Calculated properties

Q: What does effective-mass theory with HSE06 parameters and dopant level give for silicon containing 1×10¹³ gallium atoms/cm³ and strained by +0.6%?
A: The E_bind is 42.0 meV.

Q: What does VASP (PBEsol with hybrid band edges) give for a crystal of germanium grown at 700 °C with gallium impurities at a density of 10^15.4 cm⁻³ (remark: an upper limit)?
A: The log10 of the compensating charge density in e/cm³ is 12.

Q: What does our DFT code (r²SCAN) give for a doped diamond (C) sample (dopant B, dopant density 10^20.15/cm³, growth temp. 1700 °C)?
A: The log10 of the hole concentration in cm⁻³ is 20.15, the log10 of the solid solubility limit in atoms/cm³ is 20.28 and the dopant supersaturation is -0.108 eV.

Task: estimate the r²SCAN result for interstitial H in ThAl4 (space group I4/mmm).
Answer: binding energy for single-H insertion -0.25 eV, effective volume of one added hydrogen atom 3.0 Å³ and Δμ_tot of the cell upon incorporation of a single H atom 0.00 μB

Task: estimate the r²SCAN+rVV10 result for LiPaO3 (space group Immm).
Answer: V/N 12 Å3/atom

Task: estimate the r²SCAN result for LiBaRh₄ (101̄1) (space group P6̄m2).
Answer: surface formation energy 1.1 J m-2

Task: estimate the HSE06, with the vacuum from r²SCAN+rVV10 result for K₃Ag₃As₂ (0001) (space group R3̄m).
Answer: ionization energy of the lowest-energy surface (HSE06) 2.87 eV and depth of the HSE06 conduction band minimum below the vacuum level 1.23 eV

Task: estimate the r²SCAN result for ZrNbSnSb (space group P2₁).
Answer: E_form -0.4 eV/atom

Q: What does HSE give for clinocervantite (SbO₂)?
A: The calculated minimum direct energy gap is 3.57 eV.
When SbO2 (Pna21) is measured, the band gap is 3.26 eV (powder, UV-vis absorption at room temperature).

Q: What does an estimate of Ce³⁺'s light (PBEsol ΔSCF and a learned potential's force constants) give for KSrYF6 (space group P-6)?
A: The Ce(III) luminescence Stokes shift (est.) is 0.42 eV and the estimated FWHM of each of the two Ce³⁺ emission bands at 300 K is 259 meV.

Task: estimate the r²SCAN+rVV10 result for Lu₂CdS₄ (space group Pnma) (non-spin-polarized).
Answer: V/N 23 Å3/atom
Experimentally, Lu2CdS4 (Fd-3m) has a volume of 23.41 Å³/atom (diffraction).

Q: What does r²SCAN+rVV10 give for CsBS₂ (space group C2/c)?
A: The magnetic moment per atom is 0.0 μB/atom.

Task: estimate the r²SCAN result for Na₂PO₃ (space group C2/m).
Answer: magnetic moment per atom 0.0 μB/atom

Task: estimate the r²SCAN+rVV10 result for Au₂ICl (space group Cmme).
Answer: volumetric mass density 8.18 g/cm³ and cohesive energy (E_coh) 2.76 eV/atom

Task: estimate the the study of a defect in HSE06 (on r²SCAN's structures) result for a substitutional fluorine impurity at the oxygen site (F_O) in Rb₄SiO₄ (space group P4₂/nmc).
Answer: HSE06 donor level below the CBM 0.52 eV, defect acceptor ionization energy EA − EV calculated with HSE06 4.20 eV and HSE06 depth of the defect's deepest level from the nearer band edge 0.52 eV

Task: estimate the r²SCAN+rVV10 result for Cs2Cu4O3 (space group C2/m).
Answer: E_form -0.9 eV/atom

Task: estimate the r²SCAN, with faces that PET-OMat relaxed and DFT didn't result for Ag₃Cd₂ (space group P3̄m1) (face: (0 0 1)).
Answer: E_f of a 5 nm particle (ML-relaxed slabs, no DFT relaxation) 0.062 eV/atom

Q: What does r²SCAN give for LaIrSn (space group P-62m)?
A: The volumetric mass density is 10.80 g/cm³, the formation energy ΔEcp relative to the most competing phases is -57 meV per atom, the cohesive energy (E_coh) is 5.66 eV/atom and the DOS at EF is 0.70 per eV per atom.

Task: estimate the r²SCAN+rVV10 result for Cs₃TaS₄ (space group I4̄3m).
Answer: V/N 36 Å3/atom
Measurements on Cs3TaS4 (Pnma) find a volume of 35.46 Å³/atom (153 K, diffraction).

Q: What does HSE give for Ba₂Ca(O₂)₃ (space group P2₁/c)?
A: The calculated energy gap is 3.9 eV.

Q: What does DD-r²SCANH with spin-orbit coupling give for Cs₂LiScBr₆ (space group R3̄m)?
A: The Eg^dir − Eg (DD-r2SCANH) is 0.00 eV.

Q: What does our DFT code (PBEsol) give for TiN: the TiN(001) surface with 1 Cl, 1 O and 1 Ti added, structure e62dea?
A: The ΔE vs. initial structure is 1.14 eV.

Q: What does r²SCAN+D4 give for the (10-1) surface of CdI (space group P21/m)?
A: The surface formation energy is 0.1 J m-2.

Task: estimate the VASP (PBE) result for Ge(111) with coverages θ_P = 2/3 and θ_Cl = 1/3 at strain ε = +0.5% (remark: counted from the hydrogen-terminated face).
Answer: induced surface stress Δσs 2.95 N/m